At the PBEsol level, Ni5Pd3 [I4/mmm, no. 139] ((001) plane strained biaxially by +1%) shows a net moment of 0.58 μB per atom.

According to PBE+rVV10L, Sc3GaSi [Pm-3m, no. 221] has a shear modulus (Hill average) of 40.16 GPa, a Young's modulus (Hill average) of 98.68 GPa, an elastic constant C11 of 173.8 GPa, an elastic constant C12 of 3.99 GPa, an elastic constant C44 of 23.05 GPa and a Poisson's ratio (Hill average) of 0.229.

According to LDA, wurtzite AlN [P63mc] (-1% uniaxial strain along [11-20]) has a lowest optical phonon at the zone centre (negative if imaginary) of 236.3 cm⁻¹.

According to PBE, FeNi2Pt [Pmmm, no. 47] has a net moment of 1.09 μB per atom.

At the LDA level, Ni2Cu3 [C2/m] (-4.5% biaxial strain in the (001) plane) shows a volume of 10.1 Å³ per atom.

According to MACE-MPA-0 (machine-learned potential), ordered TiSi0.5Ge0.5 [Pmmm, no. 47] (remark: without LO-TO splitting) has a top optical phonon of 344 cm⁻¹.

At the PBE level, HfSnO4 [P21/m, no. 11] shows a lowest optical phonon at the zone centre (negative if imaginary) of 66.61 cm⁻¹, a mean electronic relative permittivity of 4.859 and a long-wavelength refractive index (mean over directions) of 2.204.

At the PET-OMat-S (machine-learned potential) level, PdCd3 [Pm-3m] shows a volume of 19.3 Å³ per atom.

At the TPSS level, Ti2CuAl [P4/mmm, no. 123] (remark: doubtful: it includes the strain energy of another functional's geometry) shows an energy of formation of -0.24 eV per atom.

At the PBE level, Zn3Se2 [P4mm, no. 99] (remark: doubtful: it relaxed to a cell whose proportions differ from the given one's by over 8%) shows a volume of 32.2 Å³ per atom.

Measurements on La2O3 (P-3m1) find a = 3.94 Å (hP5) and a density of 6.51 g/cm³ (hexagonal, X-ray). According to PBE, hexagonal La2O3 has a lattice constant a of 3.938 Å, a lattice constant c of 6.182 Å, a density of 6.517 g/cm³, a mean distance to the nearest neighbour of 2.443 Å, a shortest distance from O to its first shell of neighbours of 2.368 Å and a longest distance from O to its first shell of neighbours of 2.740 Å.

In experiments on ZrSiS (P4/nmm), the bulk modulus is 141 GPa (tetragonal PbFCl-type, high-pressure synchrotron XRD). According to PBEsol, ZrSiS [P4/nmm, no. 129] has a bulk modulus of 141 GPa.

According to r²SCAN, Ag2CuSn [P21/m, no. 11] ((001) plane strained biaxially by +3%) has a density of states within about 0.2 eV of the Fermi level of 0.248 states/eV per atom and a mean in-plane stress, positive in tension of 2.211 GPa.

As measured, unstrained InTe (I4/mcm) has a band gap of 0.22 eV (polycrystal, optical absorption). According to HSE06@PBE, InTe [P-6m2, no. 187] (at the lattice parameters of InSe) has a theoretical band gap of 0.48 eV.

At the PBE level, Pd12ZnAl3 [P4/mmm] shows a density of 9.914 g/cm³, a mean distance to the nearest neighbour of 2.745 Å, a lattice constant a of 3.908 Å, a lattice constant c of 15.61 Å and a mean distance from the Pd site to its 12 nearest neighbours of 2.762 Å.

According to rev-vdW-DF2, 1T-PtSe2 [P-3m1] has a lowest optical phonon at the zone centre (negative if imaginary) of 162.8 cm⁻¹.

At the PBEsol level, ScGaGeSiO7 [P1, no. 1] shows a lowest optical phonon at the zone centre (negative if imaginary) of 124.4 cm⁻¹, a mean electronic relative permittivity of 3.738 and a long-wavelength refractive index (mean over directions) of 1.933.

According to PBEsol, RhPtAl2 [P4/mmm] has a volume of 13.8 Å³ per atom.

In the lab, Ag (Fm-3m) shows a shear modulus of 28 GPa (single crystal), a Young's modulus of 76 GPa (fcc, annealed), a C11 of 119 GPa (single crystal), a C12 of 89.4 GPa (single crystal) and a C44 of 46.1 GPa (A1, single crystal, 298 K, adiabatic). At the LDA level, 3C-Ag shows a mean Fermi velocity of 14.37 10⁵ m/s, a shear modulus (Hill average) of 38.23 GPa, a Young's modulus (Hill average) of 105.1 GPa, an elastic constant C11 of 166.3 GPa, an elastic constant C12 of 125.8 GPa and an elastic constant C44 of 58.43 GPa.

At the MACE-MPA-0 (machine-learned potential) level, AgCuSn2 [Pnnm, no. 58] shows an energy of formation of 0.04 eV per atom.

At the PBEsol level, ordered Ga0.25Al0.75As [Pmm2, no. 25] shows a transverse speed of sound in a polycrystal of 3.133 km/s and an elastic Debye temperature of 364.9 K.

At the mBJ level, Sc3In3AlN7 [Cm, no. 8] ((001) biaxial strain, ε∥ = +3%, ε⊥ = 0) shows a mean electron mass of 0.26 electron masses.

According to PBEsol, a nanosheet of WSSe (+4% uniaxial strain along the shortest lattice vector, other dimensions fixed) has an electron affinity of 3.93 eV.

According to LDA, TiMoN2 [P63/mmc] (+2% biaxial strain in the (0001) plane) has a volume of 9.7 Å³ per atom.

At the PET-MAD-S 1.6 (machine-learned potential) level, ordered Hf0.5Ti0.5O2 [P21/c, no. 14] (uniaxial strain ∥ [100]: +1%) shows a volume of 11.5 Å³ per atom.

According to PW91, In3P2As [Imm2, no. 44] (remark: doubtful: the gap is so narrow that the bands may be crossed or inverted) has a theoretical band gap of 0.05 eV.

According to r²SCAN+rVV10, GaS [P63mc, no. 186] (+2.25% shear, axes [1-100] and [11-20]) has a mean electron mass of 0.48 electron masses.

At the PET-OMat-S (machine-learned potential) level, ordered CdS0.5Se0.5 [P-4m2, no. 115] ((001) plane strained biaxially by +1.5%) shows a volume of 28.2 Å³ per atom.

At the PBEsol+U level, Pb2SnTiO6 [Fm-3m, no. 225] ((001) plane strained biaxially by -1.5%) shows a volume of 12.6 Å³ per atom.

At the LDA level, normal spinel Mg2TiO4 [Fd-3m, no. 227] shows a volume of 10.2 Å³ per atom.

According to PBE, Cr2OTeBr2 [Pmm2, no. 25] has a density of states within about 0.2 eV of the Fermi level of 0.551 states/eV per atom, a spin polarisation near the Fermi level of 89.41 % and a largest spin moment on one atom of 3.349 μB.

According to PBE, tetragonal SrHfO3 [I4/mcm] (+2.25% uniaxial strain along [100], other dimensions held) has an energy relative to the unstrained cell of 5.067 meV/atom and a uniaxial stress, positive in tension of 5.451 GPa.